DFT results

Calculations on neutral antisite chromium on the aluminum sublattice in Al3CrLa3Ge2 [P31m] (27-atom supercell) with r2SCAN meta-GGA yield a density of states N(E) averaged over approximately EF ± 0.4 eV of 0.345 states/eV per atom, a spin polarisation near the Fermi level of -12.71 %, a total spin moment ms of the cell of 13.43 μB and a largest single-site spin moment (m_max) of 3.916 μB.
Calculations on CdMn4Ta [F-43m] with vdW-DF-cx yield a density of states N(E) averaged over approximately EF ± 0.4 eV of 1.217 states/eV per atom, a spin polarisation near the Fermi level of 30.88 % and a largest single-site spin moment (m_max) of 0.587 μB.
With DFT-LDA, we obtain for face-centered cubic cobalt metal a density of states N(E) averaged over approximately EF ± 0.4 eV of 1.306 states/eV per atom, a spin polarisation near the Fermi level of -37.30 % and a largest single-site spin moment (m_max) of 1.565 μB. Experiment gives Co (cubic close-packed (fcc), nanocrystalline, Fm-3m) an ordered moment of 1.8 μB (film, 21.6 nm, for Co, 300 K, SQUID magnetometry).
Calculations on selenium-site chlorine (site 2 of 3) in NiPd3Se8 [C2/m] (substituted fraction x = 1/24) with DFT-LDA yield a density of states N(E) averaged over approximately EF ± 0.4 eV of 0.449 states/eV per atom.